Calculated properties

With DFT-PBEsol, we obtain for a nanosheet of PbI2 (+1% biaxial strain in its plane) an ionization potential (IP) of 6.37 eV. With DFT-PBEsol, we obtain for InGaAlAs3 (P3m1) a volume of 24.6 Å^3/atom. With DFT-PBE, we obtain for 51R-SiC (R3m) a calculated E_g^dir of 3.100 eV. Experiment gives SiC (cubic, F-43m) a smallest direct gap of 6.0 eV (300 K). With DFT-PBE, we obtain for NaFeO2 (C2/m) a maximum site-projected spin moment of 3.808 μ_B. Experimentally, NaFeO2 (β, Pna21) has an ordered moment of 4.2 μB (for Fe, 290 K). With DFT-PBEsol, we obtain for HfZrCr4N6 (P3m1) an electronic DOS in a window of about ±0.4 eV centered on the Fermi energy of 0.474 states/eV per atom, a spin polarisation in the vicinity of the Fermi level of 22.32 % and a maximum site-projected spin moment of 2.110 μ_B. With DFT-PBE, we obtain for Co2PtNi9 (P4/mmm) a magnetic moment of 0.80 Bohr magnetons per atom. Calculations on SnGe3Se3Te (Pm) with HSE06@PBE yield a calculated VBM–CBM gap of 0.67 eV. With PBE+D3(BJ), we obtain for Bi2Te3 (R-3m) (+0.5% biaxial strain in the (0001) plane) an elastic strain energy of 0.243 meV/atom and an average in-plane normal stress (+ tensile, − compressive) of 0.276 GPa. With DFT-PBE, we obtain for Pb2InNbO6 (Amm2) a bulk modulus B of 75 GPa. Calculations on WMoTe4 (P-6m2) (-3% biaxial strain in the (0001) plane) with PBE0@PBE yield a calculated E_g^dir of 2.162 eV. Calculations on ScInN2 (R-3m) (at 6 GPa) with DFT-PBE yield a static dielectric constant ε_0 of 41.4. With SevenNet-l3i5 (machine-learned potential), we obtain for Pb2HfTiO6 (Amm2) a lowest zone-center optical phonon frequency (negative if imaginary) of -47.18 1/cm. With vdW-DF-C09, we obtain for AlGaSe2Te (R3m) a calculated VBM–CBM gap of 0.00 eV. With rSCAN, we obtain for MnO2 (Pa-3) (spins alternating (001) planes) a maximum site-projected spin moment of 2.744 μ_B. Experiment gives MnO2 (rutile, P42/mnm) an ordered moment of 2.34 μB (for Mn, neutron scattering). Calculations on PbSi3C3Sn (P3m1) with rVV10 yield a volume of 15.6 Å^3/atom. With SevenNet-l3i5 (machine-learned potential), we obtain for Zn2Al2O5 (P6_3/mmc) (-1% biaxial strain in the (10-10) plane) an elastic strain energy of 1.736 meV/atom and an average in-plane normal stress (+ tensile, − compressive) of -2.636 GPa. Calculations on HfSi3O8 (C2/m) (on the lattice of GeSi3O8) with HSE06@PBE yield a calculated VBM–CBM gap of 5.73 eV. With HSE06@PBE, we obtain for Mg4PbSiO8 (F-43m) a calculated VBM–CBM gap of 3.44 eV. With SevenNet-l3i5 (machine-learned potential), we obtain for Cr3Mn3Ir2 (P-6m2) a bulk modulus B of 252 GPa. With SevenNet-0 (machine-learned potential), we obtain for TaWCN (Cm) (+3% uniaxial strain along [010]) a volume of 11.1 Å^3/atom. With PBE+D4, we obtain for LaBiAl2O6 (R32) (remark: doubtful: it includes the strain energy of another functional's geometry) an enthalpy of formation of -2.84 eV atom⁻¹. With WC, we obtain for LuAg (Pm-3m) a bulk modulus B of 94 GPa. With MACE-MPA-0 (machine-learned potential), we obtain for Hf2SiN4 (Fd-3m) an enthalpy of formation of -1.36 eV atom⁻¹. Calculations on a sheet of GeS (+1.6% uniaxial strain in its plane, at right angles to a shortest lattice vector, other dimensions held) with DFT-PBEsol yield an electron effective mass of 0.19 m_e.